DFT results

PBE+D3(BJ) run on CaTe3 [P4/mmm] finished: average volume per atom = 31.8 Å3/atom
GGA-PBEsol run on B2 RuAl [Pm-3m, no. 221], +2.4% axial strain in the [110] direction finished: average volume per atom = 13.5 Å3/atom; vs experiment: unstrained RuAl (Pm-3m): volume = 13.39 Å³/atom (diffraction)